First-principles data

rhombohedral B3 Br2 Cl1 O9 Sn6 (R3) by hybrid DFT (HSE06) -> ΔH$_f$ -1.65 eV atom⁻¹
Cu3Au-type TiIr$_3$ by DFT-PBEsol -> DOS within ~0.4 eV of E$_F$ 0.721 states/eV per atom
monoclinic Al1 Ga1 N1 Sb1 (Cc) by DFT-PBEsol -> Hill-averaged shear modulus G$_H$ 48.42 GPa, polycrystalline Young's modulus (Hill) 124.8 GPa, ν (Hill average) 0.289, longitudinal sound velocity v$_l$ (polycrystalline) 5.480 km s⁻¹, polycrystalline transverse sound velocity 2.985 km s⁻¹
tetragonal Ti-Rh-Cu-Al compound Ti$_2$RhCuAl$_8$ (P4/mmm), aluminum-site mercury (HgAl) (next to 5 Al, 2 Rh and 2 Ti), 1/16 substitution by DFT (r2SCAN) -> DOS within ~0.4 eV of E$_F$ 0.485 states/eV per atom
epsilon-TiO, titanium-site strontium (SrTi) (6-fold site), 1/18 substitution by hybrid DFT (HSE06) -> DOS within ~0.4 eV of E$_F$ 0.146 states/eV per atom
rhombohedral H2 Hf1 Se1 (R$\bar{3}$m), freestanding sheet, 3-layer slab by r2SCAN+D3(BJ) -> electron affinity 4.75 eV
PtNi2Si3 (R3m) by DFT (r2SCAN) -> cell length a 3.704 Å, lattice constant c 20.56 Å
hexagonal Hg2 I1 N1 (P6$_3$/mmc) by hybrid DFT (HSE06) -> density ρ 7.905 g/cm³, average nearest-neighbor distance ⟨d$_{NN}$⟩ 2.423 Å, cell length a 6.790 Å, lattice constant c 11.41 Å, average distance between I and its 6 nearest neighbours 3.428 Å [measured: a = 6.73, c = 11.45 Å (diffraction)]
monoclinic C2 N3 Ta5 (Cm), neutral vacant carbon site (VC) (site 1 of 2), 30-atom host supercell, chemical potentials taken from the elemental phases by rev-vdW-DF2 (remark: doubtful: it includes the strain energy of another functional's geometry) -> energy of formation 2.22 eV
orthorhombic Fe2 Ga3 Ir4 Pd2 Ti4 Zn1 (Fmm2) by MACE-MPA-0 (machine-learned potential) -> polycrystalline transverse sound velocity 2.195 km s⁻¹, θ$_D$ from the mean sound velocity 304.2 K
PdNi2Sn4 (C2/m), (110) surface, 3.9 Å film by hybrid DFT (HSE06) (remark: doubtful: it includes the strain energy of another functional's geometry) -> surface energy γ 1.07 J/m2
monoclinic V-W-Cr compound V$_3$W$_6$Cr$_2$(110) surface (C2/m), slab thickness = 12.7 Å by N12 -> calculated band gap 0.00 eV
orthorhombic Ga2 Ge1 O5(010) surface (Cmcm), slab thickness = 9.8 Å by DFT (r2SCAN) -> VBM depth below vacuum 8.15 eV
monoclinic Al2 Ge1 Mg1 O6(001) surface (C2/c), slab thickness = 10.0 Å by DFT (r2SCAN) -> VBM depth below vacuum 7.38 eV
orthorhombic Co-Pt-Al compound Co$_5$PtAl$_6$ (Cmmm) by PBEsol+DMFT -> highest long-lived on-site d-electron moment in the paramagnetic (PM) phase 0.312 μB, largest equal-time local magnetic moment of any d shell 1.348 μB
orthorhombic Ta-V-Mo compound Ta$_3$V$_2$Mo$_3$(010) surface (Immm), slab thickness = 11.2 Å by r2SCAN+SOC (remark: doubtful: it includes the strain energy of another functional's geometry) -> surface energy γ 2.82 J/m2